DFT results

| Compound | Symmetry | System | observed | Theory | Result |
|---|---|---|---|---|---|
| Zn3P2O8 | C2/c | +2.4% uniaxial strain along [001] | unstrained Zn3P2O8 (C2/c): volume = 12.80 Å³/atom (diffraction) | MACE-MPA-0 (machine-learned potential) | volume 14.0 Å³/atom |
| Ba2SrTi3O9 | Cm | +0.5% biaxial strain in the (001) plane | - | r2SCAN | lattice constant a 9.827 Å; lattice constant b 5.655 Å; lattice constant c 6.880 Å; density 5.645 g/cm³; mean distance to the nearest neighbour 2.064 Å; shortest distance from Sr to its first shell of neighbours 2.701 Å |